Simulation summary

Ni3SnAs (Pnma) / r²SCAN / bulk modulus B_0: 145 GPa
MnP-type nickel monosilicide / r²SCAN / bulk modulus B_0: 181 GPa; vs observed: bulk modulus 165 GPa (powder, 300 K, synchrotron X-ray diffraction in a diamond anvil cell)
YSbTe (P4/nmm) / r²SCAN / bulk modulus B_0: 64 GPa
NaCuTe (P63/mmc) / r2SCAN+rVV10 / bulk modulus B_0: 38 GPa